Calculated properties

With rigid-ion Morse (force field), we obtain for Mg2O3Zn in P-3m1, #164 (+2% biaxial strain in the (0001) plane) a volume of 11.4 A^3/atom. Calculations on ordered NaBiS1.5Se0.5 in Imm2, #44 with rVV10 yield a calculated E_g (direct) of 0.911 eV. Calculations on CrO9W2 in Cmmm, #65 with SevenNet-0 (machine-learned potential) (remark: without LO-TO splitting) yield a highest phonon wavenumber at q = 0 (without LO–TO splitting) of 844 cm^-1. Calculations on TiVO4 in Cmmm (+0.75% biaxial strain in the (100) plane) with PET-OMat-S (machine-learned potential) yield a volume of 10.6 A^3/atom. Calculations on Al2Co3Ni3 in P-6m2, #187 (on the lattice of Ir3Co3Al2) with GGA-PBEsol yield an electronic density of states near the Fermi level (within about 0.2 eV) of 1.537 states/eV per atom, a spin polarisation near the Fermi level of -77.13 % and a maximum site-projected spin moment of 1.344 μ_B. With GGA-PBE, we obtain for Ca2LaO6Ru in R-3, #148 a total magnetic moment per atom of 0.30 μB/atom. With GGA-PBEsol, we obtain for Zn6P3As in R-3m an electronic density of states near the Fermi level (within about 0.2 eV) of 0.158 states/eV per atom. Calculations on O2TlV in P212121, #19 with r²SCAN yield a total magnetic moment per atom of 0.50 μB/atom. Calculations on GaIn2N3 in P3m1, #156 with MACE-MPA-0 (machine-learned potential) yield an enthalpy of formation of -0.10 eV per atom. Calculations on Br3Cl3Na2Te in R3m, #160 with GGA-PBE yield a wavenumber of the lowest-lying optical phonon at the Brillouin zone centre (negative if imaginary) of -74.80 cm^-1. Calculations on ZrNbN2 in P4/mmm (+3.6% biaxial strain in the (001) plane, other dimensions held) with GGA-PBE yield a wavenumber of the lowest-lying optical phonon at the Brillouin zone centre (negative if imaginary) of 120.0 cm^-1. Calculations on NZr in F-43m, #216 with PW91 yield a volume of 15.4 A^3/atom. Experiment gives NZr (Fm-3m) a volume of 11.99 Å³/atom (diffraction). Calculations on ordered Mg0.5Zn0.5O in R-3m, #166 with PBE+D3 yield a m_h* (harmonic average over directions) of 1.101 m_e. Calculations on monoclinic HfO2 in P21/c, #14 with GGA-PBE yield a m_h* (harmonic average over directions) of 2.442 m_e. Calculations on MoN2Ta in P-3m1, #164 with GGA-PBE yield a length of lattice vector a of 2.892 Å, a lattice constant c of 5.784 Å, a mass density of 12.09 g/cm3 and a mean nearest-neighbour distance of 2.205 Å. With GGA-PBEsol, we obtain for ordered Ba0.5Sr0.5TiO3 in Fm-3m, #225 (+0.75% biaxial strain in the (111) plane) a volume of 12.4 A^3/atom. With GGA-PBE, we obtain for AsBInP in Pmm2, #25 a volume of 19.4 A^3/atom. Calculations on tetragonal perovskite O3PbTi with HSE06 yield a calculated E_g (direct) of 3.521 eV. Calculations on 21R-CSi with GFN1-xTB (tight binding) yield a total energy with respect to the P63mc structure (form 1) of 1.52 meV/atom. Calculations on Ge2Sb2Se5 in Cm, #8 (-0.8% biaxial strain in the (010) plane) with r²SCAN yield a maximum first-shell bond length around germanium of 3.224 Å and an out-of-plane strain normal to (010) of 0.074 %. Calculations on ordered PtSn0.5Si0.5 in Pmn21, #31 (+1% biaxial strain in the (001) plane) with PET-OMAD-S (machine-learned potential) yield an energy difference ΔE with respect to the unstrained lattice of 2.128 meV/atom and an average in-plane normal stress (+ tensile, − compressive) of 1.963 GPa. With WC, we obtain for Ge2N4Si in I-42d, #122 (-1% biaxial strain in the (001) plane) a volume of 10.8 A^3/atom. Calculations on Al2Ge2Te5 in P-3m1, #164 (+2.4% biaxial strain in the (0001) plane) with rev-vdW-DF2 yield an energy difference ΔE with respect to the unstrained lattice of 8.754 meV/atom and an average in-plane normal stress (+ tensile, − compressive) of 2.085 GPa. With MACE-MPA-0 (machine-learned potential), we obtain for Ni2GeSi in P21/m (+1.2% biaxial strain in the (001) plane) an energy difference ΔE with respect to the unstrained lattice of 2.363 meV/atom and an average in-plane normal stress (+ tensile, − compressive) of 2.407 GPa. With EAM (force field), we obtain for CoFe3NiPd in Cm, #8 (+2.4% uniaxial strain along [001], other dimensions held) an energy difference ΔE with respect to the unstrained lattice of 4.574 meV/atom and a σ (uniaxial, tension positive) of 4.862 GPa. Calculations on Mn3NPt in P-4m2, #115 (-3.6% biaxial strain in the (001) plane, other dimensions held) with LDA yield an electronic density of states near the Fermi level (within about 0.4 eV) of 1.032 states/eV per atom and a maximum site-projected spin moment of 2.059 μ_B. With HSE06@PBE, we obtain for BaO6PbZr2 in Cm, #8 (-0.75% biaxial strain in the (100) plane) a calculated E_g (direct) of 5.238 eV. With GGA-PBEsol, we obtain for ordered Ba0.5Sr0.5ZrO3 in P4/mmm, #123 (+2.4% uniaxial strain along [001]) a volume of 14.5 A^3/atom. With LDA (VWN), we obtain for CoNiSi4 in R-3m, #166 an electronic density of states near the Fermi level (within about 0.2 eV) of 0.181 states/eV per atom. With HSE06, we obtain for Pb2OF5 in C2/m a calculated E_g (direct) of 2.587 eV. Calculations on TiSi4C5 in R3m (-1% biaxial strain in the (0001) plane) with GGA-PBEsol yield an out-of-plane strain normal to (0001) of 0.335 %. With GFN1-xTB (tight binding), we obtain for α-Bi2Se3 a Voigt–Reuss–Hill shear modulus of 16.65 GPa, an aggregate Young's modulus Y (VRH) of 44.26 GPa, a C11 of 82.46 GPa, a C12 of 33.41 GPa, a C13 of 30.90 GPa and a C33 of 47.89 GPa. When Bi2Se3 (R-3m) is measured, the Young's modulus is 70 GPa (360 nm film on c-plane sapphire, nanoindentation).